Task: estimate the PET-MAD-S 1.6 (machine-learned potential) result for yttrium niobate (P$\bar{4}$m2) (at 6 GPa).
Answer: mean atomic volume 11.0 Å³/atom
When YNbO4 (C2/c) at ambient pressure is measured, the volume is 12.36 Å³/atom (diffraction).

Q: What does GW (G₀W₀@PBE) give for YScSi2O7 (C2)?
A: The calculated E$_{gap}$ is 7.64 eV.

Task: estimate the GGA-PBE result for Ru$_{2}$FeBi (Fm$\bar{3}$m).
Answer: highest spin moment of any atom 3.150 μB, polarization-averaged intraband plasma energy 3.780 eV, (ρλ)_avg over directions 15.29 10⁻¹⁶ Ω m², polycrystalline Poisson's ratio ν (Hill average) 0.344, longitudinal acoustic velocity (polycrystalline average) 4.535 km s⁻¹ and isotropic aggregate V$_{S}$ 2.209 km s⁻¹

Q: What does PW91 give for HfCo$_{2}$ (Fd$\bar{3}$m) (at 3 GPa)?
A: The mean density of states in a window of roughly ±0.2 eV centred on E$_{F}$ is 1.241 states/eV per atom.